Computed values

Formula, Space group, Case, Theory, Remark, Result, experimental value
Si6C3SnGe2, Fmm2, -, PBEsol, -, V/N 17.0 Å^3/atom, -
Sr3ZnAl3Si2, P-62m, -, TM, -, V/N 22.4 Å^3/atom, -
Au₄Cu, I4/mmm, -, r²SCAN+D4+SOC, -, D(E) averaged from about 0.2 eV below to about 0.2 eV above EF 0.296 states/eV per atom, -
V₆AgNi, Pm-3, -, r²SCAN+SOC, -, D(E) averaged from about 0.2 eV below to about 0.2 eV above EF 1.499 states/eV per atom, -
CdMnTe₂, Pmm2, -, PBEsol, not the ground state, V/N 32.2 Å^3/atom, -
Mg₂AlBiO₆, R3, -, WC, -, theoretical minimum direct band gap 1.760 eV, -
NaCl-type InSe, -, -, PBEsol+SOC, -, D(E) averaged from about 0.2 eV below to about 0.2 eV above EF 0.505 states/eV per atom; average vF 8.416 10⁵ m/s, -
ZrCoZn, Cmcm, +1.6% [001] uniaxial strain, LDA, -, D(E) averaged from about 0.2 eV below to about 0.2 eV above EF 0.591 states/eV per atom; strain energy 1.788 meV atom⁻¹; axial stress under uniaxial loading (tensile positive) 2.492 GPa, -
Sr₂SI₂, P-3m1, -, LDA, without LO-TO splitting, highest optical phonon frequency at Γ 222 cm⁻¹, -
magnetite (Fe₃O₄), Fd-3m, "under uniaxial strain of +3% in the [001] direction, other dimensions fixed", r²SCAN, -, mean distance to the closest neighbouring atom 1.980 Å; minimum first-shell distance around Fe 1.943 Å; longest Fe–X distance (X = first-shell neighbor) 2.102 Å, -
Zr₂SiN, R-3m, -, PET-OMAD-S (machine-learned potential), -, bulk modulus B 160 GPa, -
PbZn₄S₄Te, R3m, -, HSE06, -, ΔEf -0.70 eV per atom, -
FeTl₃, P4₂/mnm, -, HSE06, -, theoretical electronic band gap 0.00 eV, -
Mg₆SSe₂Te₃, Pm, -2.4% biaxial strain parallel to (100), PBE0, -, theoretical electronic band gap 3.36 eV, -
MoVS₂Se₂, P3m1, -, rVV10, -, C13 13.86 GPa; C33 54.01 GPa; C44 11.21 GPa; maximum site-projected spin moment 0.798 μB; ν (Hill average) 0.262, -
Cu4AlGaS6, Cm, +1.2% biaxial strain in the (001) plane, PBEsol, -, D(E) averaged from about 0.4 eV below to about 0.4 eV above EF 0.499 states/eV per atom; strain energy 2.448 meV atom⁻¹; mean in-plane normal stress in the tension-positive convention 1.857 GPa, -
BaAu2P4, I4/mmm, -, PBEsol, -, V/N 21.2 Å^3/atom, "BaAu2P4 (Fddd): volume = 22.54 Å³/atom (293 K, diffraction)"
3R-TaSe2, R3m, -, LDA, -, theoretical electronic band gap 0.00 eV, "band gap = 0 eV (a metal, no gap)"
TlLiCd₃O₄, Cm, -, PBEsol, -, V/N 15.0 Å^3/atom, -
YInCu2Te4, P2/m, -, r²SCAN+D3(BJ)-ATM, doubtful: the gap is so narrow that the bands may be crossed or inverted, theoretical electronic band gap 0.14 eV, -
RuRh₂Zn, I-4m2, -, LAK, -, D(E) averaged from about 0.2 eV below to about 0.2 eV above EF 0.930 states/eV per atom; average vF 3.515 10⁵ m/s, -
CaV₂O₆, C2/m, -3% biaxial strain parallel to (001), HSE06, -, theoretical minimum direct band gap 4.600 eV, -
MgIr₂Al₃, P4/mmm, -, HSE06, doubtful: it includes the strain energy of another functional's geometry, ΔEf -0.74 eV per atom, -
InGa₂Sb₂P, Cmc2₁, -, PBEsol, -, longitudinal wave speed cL in a polycrystal 4.198 km/s; polycrystalline transverse sound velocity 2.355 km/s; Debye temperature derived from elastic moduli 259.5 K, -
CaMgSF₂, P4mm, -, HSE06, -, theoretical minimum direct band gap 4.765 eV, -
BaSrSi, F-43m, -, PET-OMat-S (machine-learned potential), -, V/N 40.1 Å^3/atom, -
Sc2AuIn, P4/mmm, at 0.5 GPa, TASK, -, D(E) averaged from about 0.2 eV below to about 0.2 eV above EF 0.560 states/eV per atom, -
Sn₆S₅Se, P-3m1, lattice fixed to that of Pb₆S₅Se, MACE-MPA-0 (machine-learned potential), -, lowest q = 0 optical phonon frequency ν_opt (minus sign if imaginary) -98.46 cm⁻¹, -
ordered Sn₀.₁Ge₀.₃Si₀.₆, Imm2, -, r²SCAN, doubtful: the gap is so narrow that the bands may be inverted, hole effective mass (harmonic mean over directions) 0.173 m₀, -
CsRbIn₂I₆, Cm, -, HSE06, -, theoretical minimum direct band gap 3.113 eV, -
La₃Te₂S, P-3m1, -, PBEsol, -, V/N 29.7 Å^3/atom, -
Sr3PbSe4, P4/mmm, -1% biaxial strain in the (001) plane, TASK, -, theoretical minimum direct band gap 2.215 eV, -